Simulation summary

Q: What does DFT (LDA) give for ThPt₂Ge₂ (No. 129)?
A: The density of electronic states g(E) within roughly 0.2 eV on either side of the Fermi level is 0.411 states/eV per atom.

Task: estimate the DFT-PBEsol result for niobium diantimonide (NbSb₂) (No. 12) (remark: doubtful).
Answer: density of electronic states g(E) within roughly 0.2 eV on either side of the Fermi level 0.157 states/eV per atom

Task: estimate the DFT-PBEsol result for a 2D form of MoTaS₂Te₂.
Answer: density of electronic states g(E) within roughly 0.2 eV on either side of the Fermi level 0.569 states/eV per atom

Task: estimate the WC result for Cr₂MnFe (No. 123).
Answer: density of electronic states g(E) within roughly 0.2 eV on either side of the Fermi level 2.390 states/eV per atom and maximum site-projected spin moment 0.000 μB

Task: estimate the revPBE result for ZrVN₂ (No. 123).
Answer: density of electronic states g(E) within roughly 0.2 eV on either side of the Fermi level 0.701 states/eV per atom, mean carrier speed at the Fermi energy 3.984 10⁵ m/s, spin polarization near the Fermi level 42.71 % and maximum site-projected spin moment 1.043 μB

Q: What does DFT (LDA) give for rock-salt NbC (Fm-3m)?
A: The density of electronic states g(E) within roughly 0.2 eV on either side of the Fermi level is 0.373 states/eV per atom and the mean carrier speed at the Fermi energy is 7.990 10⁵ m/s.

Q: What does revPBE give for Hf₂MoCN₂ (No. 156)?
A: The density of electronic states g(E) within roughly 0.2 eV on either side of the Fermi level is 0.352 states/eV per atom.

Q: What does DFT-PBE give for orthorhombic tungsten diphosphide (+1.2% uniaxial strain along [100])?
A: The density of electronic states g(E) within roughly 0.2 eV on either side of the Fermi level is 0.182 states/eV per atom.

Task: estimate the DFT-PBE result for FeCo₄Ni₃ (No. 115).
Answer: density of electronic states g(E) within roughly 0.2 eV on either side of the Fermi level 0.813 states/eV per atom, spin polarization near the Fermi level -64.07 % and maximum site-projected spin moment 2.675 μB

Task: estimate the DFT (LDA) result for HfNb₂CN₂ (No. 156).
Answer: density of electronic states g(E) within roughly 0.2 eV on either side of the Fermi level 0.401 states/eV per atom

Q: What does DFT-PBEsol give for Ga3NPAs (P3m1) (+1.2% biaxial strain in the (11-20) plane)?
A: The density of electronic states g(E) within roughly 0.2 eV on either side of the Fermi level is 0.086 states/eV per atom, the strain energy E_s is 2.652 meV/atom and the average of the two in-plane principal stresses (tension taken as positive) is 2.036 GPa.

Q: What does DFT-PBE give for InLiO (P4/mmm) (+1.5% biaxial strain in the (001) plane)?
A: The density of electronic states g(E) within roughly 0.2 eV on either side of the Fermi level is 0.164 states/eV per atom, the strain energy E_s is 2.544 meV/atom and the average of the two in-plane principal stresses (tension taken as positive) is 1.873 GPa.

Task: estimate the DFT (LDA) result for B2 WMo (No. 221).
Answer: density of electronic states g(E) within roughly 0.2 eV on either side of the Fermi level 0.515 states/eV per atom, mean carrier speed at the Fermi energy 6.608 10⁵ m/s and ΔE relative to P21/m -12.29 meV/atom

Task: estimate the DFT-PBEsol result for Fe₂Co (No. 155) (-2.25% biaxial strain in the (0001) plane, other dimensions held).
Answer: density of electronic states g(E) within roughly 0.2 eV on either side of the Fermi level 1.333 states/eV per atom and average of the two in-plane principal stresses (tension taken as positive) -19.68 GPa

Q: What does PBE+D3(BJ) give for Hf₂ZrSe₃Te₃ (No. 8) (+2% uniaxial strain along [010], other dimensions held)?
A: The density of electronic states g(E) within roughly 0.2 eV on either side of the Fermi level is 0.183 states/eV per atom, the strain energy E_s is 2.513 meV/atom and the uniaxial tensile stress (negative in compression) is 1.563 GPa.

Q: What does DFT-r2SCAN give for Ti2YScO6 (P3m1)?
A: The density of electronic states g(E) within roughly 0.2 eV on either side of the Fermi level is 0.366 states/eV per atom, the spin polarization near the Fermi level is 99.99 % and the maximum site-projected spin moment is 0.978 μB.

Q: What does WC give for Pb2TiTaO6 (P4/mmm)?
A: The density of electronic states g(E) within roughly 0.2 eV on either side of the Fermi level is 0.290 states/eV per atom.

Task: estimate the WC result for bismuth ferrite (BiFeO₃) (No. 161) (+1.5% biaxial strain in the (0001) plane) (remark: not the ground state).
Answer: density of electronic states g(E) within roughly 0.2 eV on either side of the Fermi level 0.551 states/eV per atom, spin polarization near the Fermi level -49.36 % and maximum site-projected spin moment 3.026 μB
In the lab, BiFeO3 (R3c) shows an ordered moment of 3.9 μB (for Fe, give or take 0.2, including the spin that spreads onto neighbouring oxygen, at 5 K, by inelastic neutron scattering, on a single crystal).

Q: What does DFT (LDA) give for Au (Fm-3m)?
A: The density of electronic states g(E) within roughly 0.2 eV on either side of the Fermi level is 0.272 states/eV per atom, the mean carrier speed at the Fermi energy is 13.88 10⁵ m/s, the Hill-averaged shear modulus G_H is 31.06 GPa, the E_VRH is 88.39 GPa, the elastic stiffness c11 is 208.4 GPa and the elastic stiffness c12 is 182.6 GPa.
When it is measured, the shear modulus is 28 GPa (hard), the Young's modulus is 80 GPa (fcc, 298 K), the C11 is 186 GPa (fcc, single crystal, 298 K) and the C12 is 164.5 GPa (single crystal).

Task: estimate the DFT (LDA) result for AgCuAl (P3m1) (+6.75% shear strain between [1-100] and [11-20]) (remark: doubtful: the k-mesh, or the interpolation on it, may be too coarse).
Answer: density of electronic states g(E) within roughly 0.2 eV on either side of the Fermi level 0.290 states/eV per atom

Q: What does revPBE give for Cu3Au-type PdAu₃?
A: The density of electronic states g(E) within roughly 0.2 eV on either side of the Fermi level is 0.328 states/eV per atom and the mean carrier speed at the Fermi energy is 8.226 10⁵ m/s.

Task: estimate the rev-vdW-DF2 result for HgTlAsCl (P3m1) (at 2 GPa) (remark: doubtful).
Answer: density of electronic states g(E) within roughly 0.2 eV on either side of the Fermi level 0.198 states/eV per atom and mean carrier speed at the Fermi energy 8.315 10⁵ m/s

Q: What does optB86b-vdW give for niobium indium carbide MAX phase (+1.5% biaxial strain in the (11-20) plane)?
A: The density of electronic states g(E) within roughly 0.2 eV on either side of the Fermi level is 0.476 states/eV per atom.

Task: estimate the GFN1-xTB (tight binding) result for a 2D form of Ti₂SSe₃ (-0.75% uniaxial strain in its plane, at right angles to a shortest lattice vector).
Answer: density of electronic states g(E) within roughly 0.2 eV on either side of the Fermi level 0.417 states/eV per atom, strain energy E_s 0.302 meV/atom and uniaxial membrane stress (negative in compression) -0.261 N/m

Task: estimate the PBE+SOC result for rock-salt titanium nitride.
Answer: density of electronic states g(E) within roughly 0.2 eV on either side of the Fermi level 0.406 states/eV per atom and mean carrier speed at the Fermi energy 7.256 10⁵ m/s

Q: What does DFT-PBEsol give for CeTe (Fm-3m) (+0.75% biaxial strain in the (001) plane)?
A: The density of electronic states g(E) within roughly 0.2 eV on either side of the Fermi level is 3.925 states/eV per atom, the mean carrier speed at the Fermi energy is 0.977 10⁵ m/s, the spin polarization near the Fermi level is 75.54 %, the maximum site-projected spin moment is 0.817 μB, the strain energy E_s is 1.858 meV/atom and the average of the two in-plane principal stresses (tension taken as positive) is 1.209 GPa.
In experiments on unstrained CeTe (Fm-3m), the ordered moment is 0.3 μB (for Ce).

Q: What does DFT-PBEsol give for Al₂Co (No. 139)?
A: The density of electronic states g(E) within roughly 0.2 eV on either side of the Fermi level is 0.495 states/eV per atom and the mean carrier speed at the Fermi energy is 3.185 10⁵ m/s.

Task: estimate the DFT-PBEsol result for MnFeO2 (I41/amd).
Answer: density of electronic states g(E) within roughly 0.2 eV on either side of the Fermi level 0.735 states/eV per atom, spin polarization near the Fermi level -34.39 % and maximum site-projected spin moment 4.178 μB

Task: estimate the DFT-PBEsol result for rutile VO2 (P42/mnm).
Answer: density of electronic states g(E) within roughly 0.2 eV on either side of the Fermi level 0.503 states/eV per atom, spin polarization near the Fermi level 83.02 % and maximum site-projected spin moment 1.015 μB

Task: estimate the DFT (LDA) result for Ag₅NiSn₂ (No. 25).
Answer: density of electronic states g(E) within roughly 0.2 eV on either side of the Fermi level 0.330 states/eV per atom

Task: estimate the DFT (LDA) result for Si2GeSn (R3m) (+1.5% biaxial strain in the (10-10) plane).
Answer: density of electronic states g(E) within roughly 0.2 eV on either side of the Fermi level 0.064 states/eV per atom

Q: What does PBE+D3(BJ) give for GaAlNP (Pmm2) (remark: doubtful)?
A: The density of electronic states g(E) within roughly 0.2 eV on either side of the Fermi level is 0.035 states/eV per atom.